Simulation summary

compound & space group & case & functional & remark & result & measured \\
\hline
ScCuSi & P63/mmc & - & GGA-PBEsol & - & N(E) within ~0.2 eV of E$_{F}$ 0.470 states/eV per atom; G$_{H}$ 73.27 GPa; VRH Young's modulus 181.3 GPa; elastic stiffness constant C$_{11}$ 260.1 GPa; elastic stiffness constant C$_{12}$ 82.14 GPa; elastic stiffness constant C$_{13}$ 74.72 GPa & - \\
ordered Ba$_{0.5}$Sr$_{0.5}$Al$_{2}$O$_{4}$ & P-31m & - & EV93 & - & hole effective mass (harmonic mean over directions) 2.545 m₀ & - \\
Sc5C3N & P63mc & +3% shear strain between [0001] and [1-100] & HSEsol & - & theoretical E$_{gap}$ 0.57 eV & - \\
NbRh$_{2}$Al$_{3}$ & P4/mmm & - & HSE & without LO-TO splitting & maximum zone-center phonon frequency (no LO-TO splitting) 417 cm⁻¹ & - \\
Ag$_{2}$RbPS$_{4}$ & I-42m & - & PET-OMat-S (machine-learned potential) & - & elastic stiffness constant C$_{11}$ 47.63 GPa; elastic stiffness constant C$_{12}$ 55.33 GPa; elastic stiffness constant C$_{13}$ 26.83 GPa; elastic stiffness constant C$_{33}$ 33.35 GPa; elastic stiffness constant C$_{44}$ 13.40 GPa & - \\
Pt$_{2}$Ag$_{2}$Zn & I4/mmm & - & LDA & - & N(E) within ~0.2 eV of E$_{F}$ 0.286 states/eV per atom & - \\
Ta$_{5}$Co & P2/m & - & LDA & - & magnetic moment per atom 0.08 Bohr magnetons per atom & - \\
CdZn$_{6}$Te$_{7}$ & R3m & - & MACE-MPA-0 (machine-learned potential) & - & K$_{0}$ 44 GPa & - \\
InAl$_{6}$Sb$_{3}$As$_{4}$ & C2/m & under 4 GPa & HSE & - & theoretical E$_{gap}$ 0.00 eV & - \\
Sn$_{3}$Si$_{2}$Ge & Imm2 & biaxially strained by -1.5% in the (001) plane & HSE & without LO-TO splitting & maximum zone-center phonon frequency (no LO-TO splitting) 400 cm⁻¹ & - \\
Mg2BeHgZn2TeS5 & P1, triclinic & - & GGA-PBEsol & - & G$_{H}$ 25.35 GPa; VRH Young's modulus 67.14 GPa; frequency of the highest optical mode at Γ in the computed cell 511.7 cm⁻¹; energy relative to the composition-weighted average of Mg$_{2}$BeHgZn$_{2}$Te$_{6}$ and Mg$_{2}$BeHgZn$_{2}$S$_{6}$ in their C2 forms 10.07 meV/atom; ν (Hill average) 0.324; aggregate compressional wave velocity V$_{P}$ 4.734 km/s & - \\
La$_{2}$YO$_{3}$ & P-3m1 & - & GGA-PBEsol & - & K$_{0}$ 143 GPa & - \\
MgBeGe$_{2}$As$_{4}$ & I-4 & - & r²SCAN & - & ρ 4.473 g/cm3; mean nearest-neighbor separation 2.369 Å; a 5.636 Å; c 11.18 Å; avg. NN distance at the Ge site (4 neighbors) 2.449 Å & - \\
ordered CdSe$_{0.2}$Te$_{0.8}$ & R3m & cell parameters taken from Hg$_{5}$SeTe$_{4}$ & HISS & - & theoretical E$_{gap}$ 1.57 eV & unstrained CdSe0.2Te0.8 (alloy, F-43m): band gap 1.43 eV (photoluminescence) \\
CaS$_{2}$O$_{6}$ & R3 & - & r²SCAN+D3(BJ) & doubtful & hole effective mass (harmonic mean over directions) 2.619 m₀ & - \\
CaTl2Cl4 & C2/m & - & LDA & - & theoretical E$_{g}$ (direct) 3.495 eV & - \\
Cs$_{2}$Sr$_{2}$PBi & P4mm & biaxially strained by -1.5% in the (100) plane & HSE12 & - & theoretical E$_{gap}$ 1.76 eV & - \\
CsTiO$_{6}$Cl & P312 & biaxially strained by -2.4% in the (0001) plane & r²SCAN & - & a 4.780 Å; c 6.767 Å; ρ 3.872 g/cm3; mean nearest-neighbor separation 1.841 Å; shortest Cl–neighbor distance in the first coordination shell 1.661 Å; longest center-to-vertex distance in the Cl coordination polyhedron 1.661 Å & - \\
NiCuAl & Cmcm & biaxially strained by +1.2% in the (010) plane & r²SCAN & without LO-TO splitting & maximum zone-center phonon frequency (no LO-TO splitting) 347 cm⁻¹ & - \\
ordered YCoSi$_{0.75}$Ge$_{0.25}$ & I4mm & - & PBEsol+DMFT & - & maximum long-time d-shell magnetic moment in the paramagnetic phase 0.206 μB; largest equal-time local magnetic moment of any d shell 1.406 μB; quasiparticle mass renormalization 1.165 & - \\
Ba4As2ClBr & P2/m & - & r²SCAN & doubtful & hole effective mass (harmonic mean over directions) 1.424 m₀ & - \\
Se (selenium) & P3$_{2}$21 & - & r²SCAN+D3(BJ) & - & volume 28.5 Å^3/atom & Se (P21/c): volume 28.47 Å³/atom (173 K, diffraction) \\
Al3P2As & P3m1 & -0.75% uniaxial strain along [1-100] & GFN1-xTB (tight binding) & - & total energy per atom referenced to zero strain 0.356 meV/atom; axial stress under uniaxial loading (tensile positive) -0.711 GPa & - \\
ordered In$_{0.125}$Al$_{0.875}$As$_{0.625}$P$_{0.375}$ & R3m & - & GGA-PBEsol & without LO-TO splitting & maximum zone-center phonon frequency (no LO-TO splitting) 446 cm⁻¹ & - \\
Mo2Al & Cmcm & - & r²SCAN & - & theoretical E$_{gap}$ 0.00 eV & - \\
Co$_{3}$Al$_{2}$Ge$_{2}$ & Immm & - & GGA-PBEsol & - & softest optical mode frequency at q = 0 (negative if unstable) 110.8 cm⁻¹ & - \\
ordered In$_{0.25}$Al$_{0.75}$P$_{0.5}$As$_{0.5}$ & R3m & biaxially strained by +2% in the (0001) plane & GGA-PBEsol & - & total energy per atom referenced to zero strain 8.735 meV/atom; average in-plane stress (tensile positive) 2.984 GPa & - \\
Nb$_{3}$IrPd$_{2}$ & P4/mmm & - & PET-OMat-S (machine-learned potential) & without LO-TO splitting & maximum zone-center phonon frequency (no LO-TO splitting) 224 cm⁻¹ & - \\
BaPd$_{2}$Si & R-3m & - & PBEsol+DMFT & - & maximum long-time d-shell magnetic moment in the paramagnetic phase 0.013 μB; largest equal-time local magnetic moment of any d shell 0.630 μB; quasiparticle mass renormalization 1.008 & - \\
AlB2AsPSb & Cm & - & LDA & doubtful: it includes the strain energy of another functional's geometry & energy relative to the composition-weighted average of AlB$_{2}$P$_{2}$Sb and AlB$_{2}$As$_{2}$Sb in their P3m1 forms 0.074 meV/atom & - \\
Pd$_{3}$Se$_{2}$ & R32 & - & GGA-PBEsol & without LO-TO splitting & maximum zone-center phonon frequency (no LO-TO splitting) 223 cm⁻¹ & - \\
MoPt & P4/mmm & - & HSE & without LO-TO splitting & maximum zone-center phonon frequency (no LO-TO splitting) 192 cm⁻¹ & - \\